Calculated properties

Crystal; Space group; System; expt.; Method; Remark; Result
MnCr5; Cmmm; -; -; PBEsol; -; enthalpy of formation 0.01 eV/atom
Ta3Ti3In2; I4mm; -; -; r2SCAN; -; "average DOS within approximately ±0.2 eV of the Fermi level 0.718 states/eV per atom; Hill shear modulus 68.11 GPa; Hill-averaged Young's modulus 175.1 GPa; second-order elastic constant C11 254.3 GPa; second-order elastic constant C12 66.18 GPa; second-order elastic constant C13 101.5 GPa"
trigonal ordered Sr0.5Ca0.5AuSn; P-3m1; -; -; PET-OMat-S (machine-learned potential); -; "second-order elastic constant C44 21.63 GPa; Poisson's ratio ν_H in the Hill approximation 0.261; aggregate compressional wave velocity V_P 3.251 km s⁻¹; S-wave velocity of the polycrystalline material 1.850 km s⁻¹; Debye temperature from elastic constants 206.6 K"
Na2H11PO8; Pmn21; -; -; r²SCAN+D3(BJ); -; frequency of the lowest Γ-point optical mode (negative values denote imaginary frequencies) 54.86 1/cm
cubic PtRh3Al4; Im-3m; on the lattice of PtNi3Al4; -; HISS; -; calculated energy gap 0.00 eV
Ni3Fe; I4/mmm; -; Ni3Fe (phase not stated): Debye temperature = 400 K (calorimetric, approximate value, specific heat); PBEsol; -; "S-wave velocity of the polycrystalline material 3.434 km s⁻¹; Debye temperature from elastic constants 519.6 K"
orthorhombic Ni2Pt2Al5Si3; Fmm2; -; -; PET-OMat-S (machine-learned potential); -; volume per atom 15.6 A^3/atom
rhombohedral ScTi2AlO6; R3; -; -; PBEsol; -; enthalpy of formation -3.12 eV/atom
rhombohedral P; R-3m; at 4 GPa; P (black phosphorus, Cmce) at ambient pressure: band gap = 0.3 eV (direct); DD-r²SCANH; -; calculated energy gap 1.69 eV
chalcopyrite CuAlS2; I-42d; +2.25% shear strain between [100] and [001]; unstrained CuAlS2 (chalcopyrite, I-42d): band gap = 3.5 eV (298 K); sX-LDA; -; calculated direct gap E_g,dir 3.236 eV
orthorhombic ScCu3O6; Cmmm; -1.5% uniaxial strain along [010]; -; r2SCAN; -; "lattice constant a 6.756 Å; lattice parameter b 9.434 Å; c-axis lattice parameter 3.186 Å; ρ_calc 5.423 g/cm3; average nearest-neighbor distance ⟨d_NN⟩ 1.892 Å; minimum distance from Cu to its nearest neighbors 1.812 Å"
Sc3HfCo4; Pmmm; -; -; PBEsol; -; total magnetic moment per atom 0.16 μ_B/atom
cubic Cr3Pd; Pm-3n; -; -; RPA@r²SCAN; -; enthalpy of formation 0.15 eV/atom
triclinic YBrClI; P-1; +1% uniaxial strain along [010]; -; RS-DDH; -; calculated direct gap E_g,dir 4.315 eV
monoclinic As2Se5; C2/m; -; -; optB88-vdW; -; average DOS within approximately ±0.2 eV of the Fermi level 0.061 states/eV per atom
cubic Cs2KRhCl6; Fm-3m; -; -; PBEsol; -; volume per atom 29.1 A^3/atom
NbSn; I4/mmm; -; -; OFR2; -; "average DOS within approximately ±0.2 eV of the Fermi level 0.705 states/eV per atom; ⟨v_F⟩ 3.464 10⁵ m/s"
triclinic Pd6CuAuIn2; P-1; +1.6% biaxial strain in the (001) plane, other dimensions held; -; HSEsol+SOC; -; calculated energy gap 0.00 eV
cubic Pb2FeSbO6; Fm-3m; -; -; HSE06; "not the ground state; doubtful: it includes the strain energy of another functional's geometry"; enthalpy of formation -1.36 eV/atom
trigonal NbMo2Se2Te4; P3m1; -; -; LDA; -; average DOS within approximately ±0.2 eV of the Fermi level 0.438 states/eV per atom
tetragonal ordered TaPdAl0.5In0.5; P-4m2; -; -; PBEsol; -; "Hill shear modulus 68.44 GPa; Hill-averaged Young's modulus 180.1 GPa; second-order elastic constant C11 261.6 GPa; second-order elastic constant C12 101.0 GPa; second-order elastic constant C13 125.9 GPa"
rhombohedral ordered Hg0.25Cd0.75Te0.25Se0.75; R3m; -; -; PBE0-1/3; -; calculated energy gap 2.05 eV
YAlO3; Pnma; +0.5% biaxial strain in the (001) plane; unstrained YAlO3 (P63/mmc): volume = 12.34 Å³/atom (diffraction); r2SCAN; -; volume per atom 10.2 A^3/atom
rhombohedral LiBrF6; R-3m; -; -; HSE06; -; volume per atom 17.5 A^3/atom
ScCoC2; Amm2; -; -; PBEsol; -; K_0 197 GPa
β-AgAlO2; -; +1.5% uniaxial strain along [010]; unstrained AgAlO2 (Pna21): volume = 12.73 Å³/atom (diffraction); PBEsol; -; volume per atom 12.7 A^3/atom
tetragonal URh2Sn2; I4/mmm; -; -; HISS; not the ground state; "average DOS within approximately ±0.4 eV of the Fermi level 0.324 states/eV per atom; largest atomic spin magnetic moment 2.913 Bohr magnetons"
orthorhombic Ti2BiSb3; Fmm2; +1% biaxial strain in the (001) plane; -; PET-OMAD-S (machine-learned potential); -; "strain energy 2.350 meV per atom; average in-plane stress (tensile positive) 1.700 GPa"
Sr3Bi2; P-3m1; -; -; LDA; doubtful: it includes the strain energy of another functional's geometry; enthalpy of formation -0.93 eV/atom
TlAgCdS2; P2/c; -; -; PBEsol; -; "lattice constant a 6.791 Å; lattice parameter b 5.441 Å; c-axis lattice parameter 6.947 Å; ρ_calc 6.549 g/cm3; average nearest-neighbor distance ⟨d_NN⟩ 2.544 Å; ∠(a, c) of the conventional cell 105.1 deg"
tetragonal Nb3Ru4Ag; I4/mmm; -; -; PET-OMat-S (machine-learned potential); without LO-TO splitting; highest-frequency Γ mode without LO–TO splitting 234 1/cm
tetragonal Co2IrNi3Ga2; P-4m2; -; -; r2SCAN; -; total magnetic moment per atom 0.58 μ_B/atom